DFT results

* monoclinic SrNaSiTe₃ (C2/m): r²SCAN bulk modulus 19 GPa
* SnWO4 (Pnna): LDA bulk modulus 94 GPa [measured: bulk modulus 73.6 GPa (synchrotron powder XRD in a diamond-anvil cell)]
* GdFeO3-type ZrBaS₃: r2SCAN+rVV10 bulk modulus 78 GPa
* orthorhombic HfSc₃B₆ (Amm2): r²SCAN bulk modulus 175 GPa
* orthorhombic BOF (Pca2₁): r²SCAN bulk modulus 35 GPa
* orthorhombic ZnNH₂F (I2₁2₁2₁): r2SCAN+rVV10 bulk modulus 27 GPa
* GaVSi7O18 (P1): r2SCAN+rVV10 bulk modulus 38 GPa
* triclinic Sn₈Pt₇CuTe₈ (P1): r2SCAN+rVV10 bulk modulus 100 GPa
* Cs4NaSnWO3F9 (R3m): r²SCAN bulk modulus 28 GPa
* monoclinic Pt₄SrP₆ (C2/c): r²SCAN bulk modulus 154 GPa
* tetragonal Ru₂Ba₃O₇ (I4/mmm): r²SCAN bulk modulus 135 GPa
* orthorhombic AgSrNa (Cmcm): r²SCAN bulk modulus 16 GPa
* hexagonal Ga₃Nb₂Zr₃C (P6₃/mcm): r²SCAN bulk modulus 148 GPa
* orthorhombic Zr₂Sr₃O₅S₂ (Cmc2₁): r²SCAN bulk modulus 98 GPa
* Zn2SiS4 (I-42m): r²SCAN bulk modulus 51 GPa
* cubic PbSr₃Se₄ (Pm-3m): r2SCAN+rVV10 bulk modulus 48 GPa
* rhombohedral WTiC₂ (R-3m): r²SCAN bulk modulus 330 GPa
* trigonal V₂MgF₁₂ (P-3): r2SCAN+U+rVV10 bulk modulus 22 GPa
* tetragonal Hf₅Ge₄ (P4₁2₁2): r²SCAN bulk modulus 141 GPa
* monoclinic MoVAgTeO₈ (P2/c): r²SCAN bulk modulus 45 GPa
* orthorhombic Os₃Nd₂CaSi₉ (Cmmm): r²SCAN bulk modulus 117 GPa
* monoclinic Nb₄AlLaSr₃SiO₁₄ (P2₁): r²SCAN bulk modulus 128 GPa
* trigonal GaMgS₂Cl (P-3m1): r2SCAN+rVV10 bulk modulus 35 GPa
* orthorhombic RuBa₂N₄ (Pnma): r2SCAN+rVV10 bulk modulus 72 GPa
* tetragonal Nb₃HfSe₂ (P4mm): r2SCAN+rVV10 bulk modulus 76 GPa
* TiW7 (P4/mmm): r²SCAN bulk modulus 291 GPa
* monoclinic Cu₂AgO₄ (P2₁/c): r²SCAN bulk modulus 81 GPa
* orthorhombic Al₂CS (C222): r²SCAN bulk modulus 122 GPa
* Rh2O3(II)-type Al₂O₃: r²SCAN bulk modulus 256 GPa [measured: Al2O3 (R-3c): bulk modulus 250 GPa (ceramic, 293 K, 99.8% Al2O3, 0.2% MgO, 96% dense)]
* rhombohedral YSb₄Te₂ (R-3m): r2SCAN+D4 bulk modulus 38 GPa
* orthorhombic Be₆BPO₄N₄ (Pmn2₁): r2SCAN+rVV10 bulk modulus 251 GPa
* tetragonal AlPtSi (P4/nmm): r²SCAN bulk modulus 162 GPa